Calculated properties

[GFN1-xTB (tight binding)] CuPt-ordered AlGaAs2, -0.75% isotropic strain within the (0001) plane: volume = 22.6 Å^3/atom
[HSE12] Zn4LaBa in P6/mmm: volume = 26.4 Å^3/atom
[r2SCAN] InCo2Sc in Fm-3m: volume = 14.6 Å^3/atom
[r2SCAN] CdPb2SSe2 in P-3m1: volume = 26.3 Å^3/atom
[r2SCAN] ThCdK2Te3S in Pm: volume = 36.2 Å^3/atom
[r2SCAN+rVV10] ZrHfSe2Te2 in C2/m: volume = 28.6 Å^3/atom
[MACE-MPA-0 (machine-learned potential)] In4CaSrO8 in F-43m: volume = 15.4 Å^3/atom
[HSE06] titanium ditelluride in Pbcn: volume = 27.0 Å^3/atom [measured: TiTe2 (P-3m1): volume 26.76 Å³/atom (diffraction)]
[r2SCAN] Ag5YBa2S6 in C2/m, -0.5% isotropic strain within the (010) plane: volume = 23.1 Å^3/atom
[PBEsol] PdV5 in Cmmm: volume = 13.2 Å^3/atom
[PBEsol] Mg4N2BrI in R-3m: volume = 16.2 Å^3/atom
[r2SCAN0] TaAu3SeTe3 in R3m: volume = 30.1 Å^3/atom